DFT results

Compound & Symmetry & Case & Functional & Remark & Result & experiment \\
\hline
dicalcium stannate (Ca2SnO4) & Pbam, No. 55 & (001)-plane biaxial strain: +3%, cell clamped out of plane & rigid-ion Morse (force field) & - & E(ε) − E(0) 20.33 meV per atom; ⟨σ_∥⟩ (tension positive) 7.502 GPa & - \\
Bi2SnSe2Te2 & R3m, No. 160 & +1.6% biaxial strain parallel to (0001) & optB86b-vdW & - & cell volume per atom 31.5 Å3/atom & - \\
Sc2NS & R-3m, No. 166 & - & GAM & - & cell volume per atom 14.7 Å3/atom & - \\
Al2ScCu3O6 & C2/m, No. 12 & - & DFT-r2SCAN & - & bulk modulus B 173 GPa & - \\
Sc2Ru2Al & Immm & on the lattice of Sc2Co2Al & DFT-PBEsol & without LO-TO splitting & ω_max(Γ) 469 1/cm & - \\
ordered Mg3Ta0.5Nb0.5N3 & Amm2, No. 38 & - & PET-OMat-S (machine-learned potential) & - & cell volume per atom 13.3 Å3/atom & - \\
rubidium azide (RbN3) & P4/mmm, No. 123 & - & SevenNet-l3i5+D3(BJ) (machine-learned potential) & without LO-TO splitting & ω_max(Γ) 2198 1/cm & RbN3 (I4/mcm): highest zone-centre phonon 2008 cm⁻¹ (infrared) \\
SrCaO2 & I41/amd & - & PET-OMat-S (machine-learned potential) & - & bulk modulus B 93 GPa & - \\
ThRb2Br2I4 & C2/m, No. 12 & - & DFT-HSE06 & - & calculated energy gap 4.09 eV & - \\
GaPtSc & P-6m2, No. 187 & - & DFT-PBEsol & - & intrinsic resistivity at 300 K 46.4 μΩ·cm & - \\
AlHfTi6 & P-6m2, No. 187 & +1% biaxial strain parallel to (0001) & mBEEF & - & calculated energy gap 0.00 eV & - \\
ZnLiRbF6 & P312, No. 149 & - & DFT (LDA) & - & electronic DOS in a window of about ±0.2 eV centered on the Fermi energy 1.237 states/eV per atom & - \\